DFT results

crystal & symmetry & experimental value & theory & result \\
\hline
SrCu2O2 & I41/amd & a = 5.469, c = 9.826 Å (powder) & r²SCAN+D4 & cell parameter a 5.427 Å; c-axis length 9.791 Å \\
orthorhombic FeBaF$_4$ & Cmc2$_1$ & a = 4.24 Å (on the paper's own axes) & PBE0 & cell parameter a 4.268 Å; b lattice parameter 15.059 Å; c-axis length 5.797 Å \\
claudetite (As$_2$O$_3$) & P2$_1$/c & a = 4.546, b = 13.001 Å (X-ray diffraction, on the paper's own axes) & r²SCAN0 & cell parameter a 4.566 Å; b lattice parameter 13.236 Å; c-axis length 6.800 Å; beta 127.90 degrees \\
hexagonal K$_2$Si$_4$O$_9$ & P6$_3$/m & a = 6.612, c = 9.51 Å (high-pressure phase K2SiSi3O9) & optB86b-vdW & cell parameter a 6.624 Å; c-axis length 9.590 Å \\
orthorhombic perovskite HfSrO$_3$ & Pnma & a = 4.069 Å (perovskite, pseudocubic cell, on the paper's own axes) & HSEsol & cell parameter a 5.757 Å; b lattice parameter 8.098 Å; c-axis length 5.718 Å \\
tetragonal Ag$_2$Lu & I4/mmm & a = 3.628, c = 9.113 Å (MoSi2 type) & PBE0 & cell parameter a 3.652 Å; c-axis length 9.267 Å \\
tetragonal CuLaOS & P4/nmm & a = 4, c = 8.53 Å & vdW-DF3-opt2 & cell parameter a 3.968 Å; c-axis length 8.427 Å \\
yttrium iron garnet (Fe$_5$Y$_3$O$_{12}$) & - & a = 12.376 Å & B3LYP & cell parameter a 12.469 Å \\
cubic Fe$_3$Si & Fm$\bar{3}$m & a = 5.653 Å (D0_3) & r²SCAN+D3 & cell parameter a 5.593 Å \\
cubic TaC & - & a = 4.453 Å (polycrystal, X-ray diffraction) & revPBE+D3 & cell parameter a 4.431 Å \\
beta-brass (ZnCu) & - & a = 2.94 Å (β-brass, CsCl type, 298 K) & LAK & cell parameter a 2.978 Å \\
orthorhombic KCN & Pmmn & a = 4.192 Å (5 K, neutron powder diffraction, on the paper's own axes) & HSE06+D3 & cell parameter a 4.115 Å; b lattice parameter 6.023 Å; c-axis length 5.269 Å \\
monoclinic Tl$_2$Te$_3$ & Cc & - & AM05 & cell parameter a 11.867 Å; b lattice parameter 6.695 Å; c-axis length 10.187 Å; beta 121.57 degrees \\
Tl2Cu2SnS4 & Ibam & a = 5.379, b = 11.268, c = 13.413 Å (175 K, diffraction, on the paper's own axes) & HSEsol & cell parameter a 5.282 Å; b lattice parameter 11.288 Å; c-axis length 13.392 Å \\
orthorhombic AuLa & Pnma & a = 7.605 Å (single crystal, 295 K, single-crystal X-ray diffraction, on the paper's own axes) & rVV10 & cell parameter a 7.646 Å; b lattice parameter 4.952 Å; c-axis length 6.028 Å \\
KIn(TeO3)2 & Pnma & a = 13.304, b = 5.834, c = 8.251 Å (298 K, diffraction, on the paper's own axes) & PBE0 & cell parameter a 13.477 Å; b lattice parameter 5.837 Å; c-axis length 8.514 Å \\